DFT results

| Crystal | Space group | System | Functional | Remark | Result | lab value |
|---|---|---|---|---|---|---|
| SiSe2 | Ibam | at 4 GPa | r2SCAN+D3(BJ) | without LO-TO splitting | top zone-centre optical mode 518 cm-1 | SiSe2 (bulk chain structure of edge-sharing tetrahedra, Ibam) at ambient pressure: highest zone-centre phonon = 515 cm⁻¹ (Raman) |
| In2Ti2O7 | C2/m | -3% biaxial strain in the (001) plane | CAM-B3LYP+SOC | - | theoretical minimum direct band gap 8.056 eV; E_strain 18.49 meV/atom; average in-plane stress (tensile positive) -7.405 GPa | - |
| Ga5P2As2Sb | R3m | - | LDA | doubtful: it includes the strain energy of another functional's geometry | formation energy -0.28 eV atom⁻¹ | - |
| Au4AgIn | C2/m | - | PET-OMat-S (machine-learned potential) | - | Voigt–Reuss–Hill shear modulus 14.81 GPa; isotropic Young's modulus in the Voigt–Reuss–Hill (VRH) scheme 42.49 GPa; VRH Poisson's ratio 0.434; speed of sound (longitudinal, polycrystalline) 2.910 km/s; polycrystalline transverse sound velocity 0.991 km/s; Debye characteristic temperature from elastic data 126.8 K | - |
| ZrPtGa | P63/mmc | - | rev-vdW-DF2 | - | lowest zone-centre optic mode frequency (negative when imaginary) 40.08 cm-1 | - |
| CaBiAsO6 | P312 | -1% biaxial strain in the (11-20) plane | r2SCAN | - | theoretical band gap 2.22 eV | - |
| Ni2AuPb | P4/mmm | - | HSE06 | - | bulk modulus 142 GPa | - |
| L12 Ni3Ge | Pm-3m | -1.5% biaxial strain in the (111) plane | LDA | doubtful: the average over energy may be far from the value at the Fermi level itself, and can even change the other way | density of states within about 0.2 eV of the Fermi energy 0.546 states/eV per atom | - |
| RhIn2 | Cmc21 | -1.5% uniaxial strain along [001] | MACE-MPA-0 (machine-learned potential) | - | cell volume per atom 22.8 A^3/atom | - |
| Be3ZnS3Te | R3m | - | PBEsol | - | lowest zone-centre optic mode frequency (negative when imaginary) 107.8 cm-1; mean electronic dielectric constant ε∞ 6.274; mean long-wavelength refractive index 2.505 | - |
| Ga2CS | I-42d | -2.4% biaxial strain in the (100) plane | r2SCAN | - | static dielectric constant ε0 12.0 | - |
| YMo2Si2C | P4/mmm | - | HSE06 | - | theoretical band gap 0.00 eV | - |
| Ni3AgN | Pm-3m | -1.5% biaxial strain in the (001) plane | PET-OMat-S (machine-learned potential) | without LO-TO splitting | top zone-centre optical mode 533 cm-1 | - |
| Ni6In5Sn | R32 | - | r2SCAN+rVV10 | - | formation energy -0.08 eV atom⁻¹ | - |
| Zr2Pd2AlSb | I-42d | - | PBEsol | - | cell volume per atom 20.2 A^3/atom | - |
| InBiO4 | Cmmm | - | RPA@r2SCAN | - | formation energy -1.29 eV atom⁻¹ | - |